Calculated properties

Calculations on In2Al3As2Sb3 (R3m) with AM05 yield a formation energy of -0.13 eV per atom.
With OFR2, we obtain for Au$_{3}$GaBi$_{2}$ (I4/mmm) a formation energy of 0.00 eV per atom.
With PET-OMat-S (machine-learned potential), we obtain for Na2YKI5Br (P1) a formation energy of -1.56 eV per atom.
Calculations on HfIr$_{2}$B$_{2}$ (I4/mmm) with LDA yield a formation energy of -0.69 eV per atom.
Calculations on ThCdNAs (R$\bar{3}$m) with r²SCAN yield a formation energy of -1.25 eV per atom.
Calculations on CdY$_{2}$Ag (Fm$\bar{3}$m) with PBEsol yield a formation energy of -0.35 eV per atom.
With r²SCAN, we obtain for V$_{3}$ZnC$_{2}$ (P6$_{3}$/mmc) a formation energy of -0.54 eV per atom.
With RPA@r²SCAN, we obtain for GeSiN$_{2}$O (Cm) a formation energy of -1.17 eV per atom.
With LDA, we obtain for ScPt$_{2}$Sn (P4/mmm) a formation energy of -0.88 eV per atom.
Calculations on SrYAu$_{2}$Ga$_{2}$ (P$\bar{3}$m1) with r²SCAN yield a formation energy of -0.83 eV per atom.
Calculations on In$_{2}$Ga$_{2}$AlAs$_{5}$ (R3m) with LDA yield a formation energy of -0.29 eV per atom.
Calculations on LaInGe (P3m1) with revTPSS (remark: doubtful: it includes the strain energy of another functional's geometry) yield a formation energy of -0.64 eV per atom.
With PBEsol, we obtain for Cs$_{2}$Na$_{2}$Mg$_{4}$SbAs$_{3}$ (I4mm) a formation energy of -0.61 eV per atom.
With rSCAN, we obtain for TlSe-type InTe (remark: doubtful: it includes the strain energy of another functional's geometry) a formation energy of -0.37 eV per atom. As measured, InTe (I4/mcm) has a formation enthalpy of -71.2 kJ/mol, or -0.369 eV/atom (298.15 K, direct synthesis in a calorimetric bomb).
With TPSS, we obtain for CuYTe$_{2}$ (R3m) (remark: doubtful: it includes the strain energy of another functional's geometry) a formation energy of -0.63 eV per atom.
Calculations on AgCd2AlSe4 (I-42m) with r²SCAN+D3(BJ) yield a formation energy of -0.72 eV per atom.